Computed values

Compound; Space group; Case; Functional; Remark; Result; experiment
Zr2Zn3; P4/mbm; -; MACE-MPA-0 (machine-learned potential); -; lowest zone-centre optic mode frequency (negative when imaginary) 60.69 1/cm; -
Hg4SeTe3; Pmn21, no. 31; point defect V_Te^{×} (site 2 of 2), vs. pure elements, 32 atoms/cell; HSE06; doubtful: it includes the strain energy of another functional's geometry; formation enthalpy 1.31 eV; -
Ta4InC2P; P-6m2, no. 187; point defect Nb_Ta (site 1 of 2), on 1 of 16 sublattice sites; r²SCAN; -; density of states within about 0.4 eV of the Fermi energy 0.358 states/eV per atom; -
Ba2ScSnO6; Fm-3m, no. 225; point defect H_i^{×}, vs. pure elements, 30 atoms/cell; mBEEF; doubtful: it includes the strain energy of another functional's geometry; formation enthalpy -1.71 eV; -
La5AuSn2; Pbam, no. 55; -; HSE06; -; incompressibility 49 GPa; -
Cu2CdGeS4; I-42m; (100) surface, 8.2 Å film; PBEsol; -; specific surface energy 0.87 J m-2; -
NaAlP2Se6; C2; sheet, 2 layers; r2SCAN+D3(BJ); -; CBM depth below vacuum 3.83 eV; -
Ca2Pd2Bi; C2/c; (010) surface, 11.3 Å film; MS-PBEl; -; density of states within about 0.2 eV of the Fermi energy 0.423 states/eV per atom; -
Sc2Zn2O5 (10-10); P-3m1, no. 164; 8.3-Å-thick slab; r²SCAN; -; specific surface energy 1.34 J m-2; -
Ge3SeTe2; P3m1, no. 156; -; BEEF-vdW; -; calculated lowest direct band-gap energy E_dir 0.793 eV; -
Fe7Ir (100); I4/mmm, no. 139; 8.0-Å-thick slab; HSE06; doubtful; spin polarization near E_F -34.94 %; -
C15 NbCr2; -; point defect Ag_Nb, on 1 of 8 sublattice sites; MACE-MPA-0 (machine-learned potential); -; ΔE_sub 1.67 eV; -
MgRh3In2; P-3m1, no. 164; point defect Zn_In, on 1 of 12 sublattice sites; PBEsol; -; ΔE_sub 0.44 eV; -
Hf3Zr3AuSb2 (10-10); P-62m, no. 189; 20.0-Å-thick slab; PBEsol; -; work function 4.01 eV; -
hcp nickel (11-20); P63/mmc, no. 194; 4.9-Å-thick slab; LDA; -; work function 4.87 eV; Ni (Fm-3m): work function = 4.91 eV (mean of literature values)
V2RhPt3 (110); Pmm2, no. 25; 6.6-Å-thick slab; HISS; -; calculated band gap 0.00 eV; -
Cs2Ca2PAs; P4mm, no. 99; point defect Na_Ca, on 1 of 8 sublattice sites; optB88-vdW; -; "calculated largest gap near E_F 1.432 eV; calculated highest occupied to lowest unoccupied eigenvalue gap 0.000 eV"; -
CaCuO2; P4/mmm, no. 123; point defect Rh_Cu, on 1 of 8 sublattice sites; PBEsol; -; "density of states within about 0.4 eV of the Fermi energy 0.303 states/eV per atom; spin polarization near E_F -27.99 %; total spin magnetic moment of the cell 1.894 Bohr magnetons; largest atomic spin magnetic moment 0.786 Bohr magnetons"; -
Ac2SiBr2; -; point defect V_Br^{×} in a sheet, 35-site supercell; HSE06; -; largest atomic spin magnetic moment 0.040 Bohr magnetons; -
Zr3W3Al2C4; P3m1, no. 156; point defect Ta_Zr (site 2 of 3), on 1 of 12 sublattice sites; SOGGA; -; density of states within about 0.4 eV of the Fermi energy 0.421 states/eV per atom; -
Pt5NiCu4; P4/mmm; -; r²SCAN; -; "density of states within about 0.2 eV of the Fermi energy 0.763 states/eV per atom; spin polarization near E_F -25.19 %; largest atomic spin magnetic moment 1.095 Bohr magnetons"; -
Zr2SeTe3; P-3m1, no. 164; two-dimensional crystal, 3-layer-thick film; r2SCAN+D3(BJ); -; cleaving energy 0.38 J m-2; -
NbCoAl (100); Pnma, no. 62; 9.0-Å-thick slab; r²SCAN; -; density of states within about 0.2 eV of the Fermi energy 0.815 states/eV per atom; -
ScRhCoIn; F-43m, no. 216; -; MS-PBEl; -; density of states within about 0.4 eV of the Fermi energy 0.392 states/eV per atom; -
CdHgS2; P-4m2, no. 115; -; HSE06; -; ΔE_f -0.52 eV atom⁻¹; -
NbCr (110); Pm-3m, no. 221; 4.3-Å-thick slab; HSE06; -; work function 4.31 eV; -
orthorhombic strontium digermanide; -; -; PBEsol; -; "a 8.697 Å; b 6.447 Å; lattice parameter c 11.04 Å"; a = 8.74, c = 11.24 Å (on the paper's own axes)
W2Se3Te; Pm; sheet, 2 layers; r2SCAN+D3(BJ); -; "average nearest-neighbour interatomic distance 2.574 Å; separation of the outermost nuclei along the surface normal 10.51 Å; average interlayer distance d 6.772 Å"; -
Ba4AuAg2 (110); C2/m, no. 12; 13.8-Å-thick slab; HSE06; -; calculated band gap 0.00 eV; -
Pt3Pd3Ge2Si; P3, no. 143; point defect Si_Ge^{×} (3-fold site), vs. pure elements, 27 atoms/cell; PBEsol; -; formation enthalpy -0.61 eV; -
LaPt2PdSi2; P-3m1, no. 164; -; PBEsol; -; ΔE_f -1.00 eV atom⁻¹; -
Ba2Zr3O8 (110); C2/m, no. 12; 5.7-Å-thick slab; PBEsol; -; ionisation energy 5.07 eV; -